Calculated properties

Q: What does r2SCAN give for sodium chromium disulfide [R3m]?
A: The formation enthalpy is -1.25 eV atom⁻¹.

Q: What does r2SCAN+rVV10 give for Zr₂OsTe₂ [P6₃/mmc]?
A: The formation enthalpy is -0.40 eV atom⁻¹.

Task: estimate the r2SCAN+rVV10 result for YbCO [C2/m].
Answer: formation enthalpy -1.89 eV atom⁻¹

Task: estimate the r2SCAN result for ScB₂CO₆ [P1̄].
Answer: formation enthalpy -2.45 eV atom⁻¹

Q: What does r2SCAN give for tetragonal SrTiO3 [I4/mcm]?
A: The formation enthalpy is -3.45 eV atom⁻¹.
In the lab, SrTiO3 (cubic, Pm-3m) shows a formation enthalpy of -1684 kJ/mol.

Task: estimate the r2SCAN result for silicon [I4/mcm].
Answer: formation enthalpy 0.16 eV atom⁻¹

Task: estimate the r2SCAN result for Ta₅W₂Re₂Sn [R3̄m].
Answer: formation enthalpy -0.16 eV atom⁻¹

Task: estimate the r2SCAN result for Hg₃(AsO₄)Br [P2₁3].
Answer: formation enthalpy -0.82 eV atom⁻¹

Q: What does PBE give for ZrSb [P63/mmc]?
A: The formation enthalpy is -0.66 eV atom⁻¹.

Q: What does r2SCAN+rVV10 give for Tl₂NbVCl₆ [P3̄m1]?
A: The formation enthalpy is -1.41 eV atom⁻¹.

Q: What does r2SCAN+rVV10 give for KEu2InS4 [I-42m]?
A: The formation enthalpy is -1.68 eV atom⁻¹.

Task: estimate the r2SCAN result for Ho3WN4 [Fm-3m] (no spin).
Answer: formation enthalpy -1.39 eV atom⁻¹

Task: estimate the HSEsol result for RbLaS₂ [R3̄m].
Answer: formation enthalpy -2.10 eV atom⁻¹

Q: What does r2SCAN give for LiNiCuGa [F4̄3m]?
A: The formation enthalpy is -0.23 eV atom⁻¹.

Q: What does r2SCAN give for LiMoTeS [F4̄3m]?
A: The formation enthalpy is -0.83 eV atom⁻¹.

Q: What does HSEsol give for CsBaTaO₄ [Pnma]?
A: The formation enthalpy is -2.78 eV atom⁻¹.

Task: estimate the r2SCAN+U result for Li5Fe3O8 [F222].
Answer: formation enthalpy -1.86 eV atom⁻¹

Q: What does r2SCAN give for BaNiBi₃ [P6₃/mmc]?
A: The formation enthalpy is -0.37 eV atom⁻¹.

Task: estimate the r2SCAN+U result for potassium ferrite [R3̄m].
Answer: formation enthalpy -1.67 eV atom⁻¹
Measurements on KFeO2 (Pbca) find a formation enthalpy of -691 kJ/mol, or -1.79 eV/atom (298 K, thermochemical tables).

Task: estimate the BEEF-vdW result for potassium auride [P6₃/mmc].
Answer: formation enthalpy -0.41 eV atom⁻¹

Q: What does r2SCAN+U give for RbMnCl4 [Cm]?
A: The formation enthalpy is -1.59 eV atom⁻¹.

Task: estimate the r2SCAN result for inverse spinel Mn₂FeO₄ [Imma].
Answer: formation enthalpy -1.92 eV atom⁻¹

Task: estimate the PBE result for B1 neodymium monotelluride.
Answer: formation enthalpy -1.42 eV atom⁻¹
Experimentally, it has a formation enthalpy of -72 kcal/mol (298 K).

Q: What does r2SCAN give for CdGeO3 [R32]?
A: The formation enthalpy is -1.43 eV atom⁻¹.